[r²SCAN+rVV10] BeCN2 (#7): V/N = 8.8 Å^3/atom
[r2SCAN meta-GGA] KCu4S3 (P4/mmm), wavelength: 2480, thickness: 10: CIE a* = -7, b* (yellowness/blueness) = 2, C* (CIE L*C*h) = 7, α_sol (flat surface) = 75 %, light transmittance τ_v of a layer of thickness 10 nm under daylight illumination = 76 %, hyperbolic bandwidth = 0.00 eV
[r²SCAN with independent particles and HSE06's gap, at 589 nm] AgMoO2(AsO4) (#19): optical birefringence at λ = 589 nm (provided ħω is below the direct bandgap) = 0.129, n at 589 nm (for ħω < direct E_g) = 2.18
[r²SCAN+rVV10] ZrNHCl2 (#62): B_0 = 42 GPa
[optB86b-vdW] Ge2As2Te5 (#164): V/N = 27.5 Å^3/atom
[r²SCAN+rVV10] Ir3Pt4Cu2 (P-3m1): α_sol (flat surface) = 21 %, plasmonic figure of merit −ε′/ε″ at 633 nm = 0.87, reflectance R at λ = 633 nm = 75 %, light transmittance τ_v of a layer of thickness 10 nm under daylight illumination = 16 %, reflectance contrast between polarisations at 633 nm = 0 points, avg. imaginary dielectric constant from band-to-band transitions (800–2500 nm) = 76.7
[r²SCAN+rVV10] RbAgZnS2 (#14): V/N = 22.1 Å^3/atom
[r2SCAN meta-GGA] ZnCN2 (#160): mass per unit volume = 3.57 g/cm^3, energy relative to the most stable decomposition products = 62 meV atom⁻¹, crystal binding energy relative to isolated atoms = 4.75 eV atom⁻¹
[r2SCAN meta-GGA] Li2Pt3Al6 (#164): formation energy from the elements = -0.92 eV atom⁻¹
[HSE06 hybrid DFT] GeTe (Cmc21): computed E_g^dir = 1.30 eV
[r2SCAN meta-GGA] CuHgSI (Pna21): effective mass of electrons = 0.25 m0
[rev-vdW-DF2] CICl3 (#160): mass per unit volume = 2.64 g/cm^3, energy relative to the most stable decomposition products = 234 meV atom⁻¹
[r²SCAN+rVV10] rock-salt YbSe (#225): net magnetization = 0.00 Bohr magnetons per atom
[HSE06 hybrid DFT] Cs2O2 (#71): static dielectric constant = 7.6
[r²SCAN+rVV10] TlPbPS4 (#62): V/N = 25.0 Å^3/atom; vs experimental value: volume = 25.05 Å³/atom (293 K, diffraction)
[G0W0 with spin-orbit coupling] Ba3TeO6 (#148): computed bandgap energy = 5.87 eV
[HSE06 hybrid DFT] Cs4PbSF4 (#8): computed E_g^dir = 1.86 eV
[HSE06 hybrid DFT] SrCaZnBiAs (#36): formation energy from the elements = -0.90 eV atom⁻¹
[linear response in r²SCAN] ThOs2Ge2 (#139): electron-phonon coupling constant = 0.39
[r2SCAN meta-GGA] Rb2Zn3Te4 (C222): optical dielectric constant = 5.88
[derived from r²SCAN and from harmonic phonons (PBEsol)] LiCe2HO3 (#71): harmonic volumetric lattice heat capacity C_V/V at 298 K (PBEsol) = 2.59 MJ/(m³·K)
[a learned potential, harmonic, on a structure that the potential relaxed and DFT didn't] Pb3Cl2F4 (Amm2): MLIP-predicted lowest ω_opt(Γ) (< 0 if imaginary) = -42 cm-1, maximum phonon frequency at Γ from a machine-learned interatomic potential (no NAC) = 337 cm-1, minimum phonon frequency over cell-doubling q-points with a machine-learned interatomic potential (negative values denote imaginary frequencies) = -49 cm-1, imaginary soft-mode frequency from an ML potential (most negative value, 0 if none) = -49 cm-1, maximum phonon frequency (machine-learning potential) = 379 cm-1
[r2SCAN meta-GGA] Cs2SiCl6 (Fm-3m): V/N = 30.2 Å^3/atom
[HSE06 hybrid DFT] CdGeO3 ilmenite (#148): net magnetization = 0.00 Bohr magnetons per atom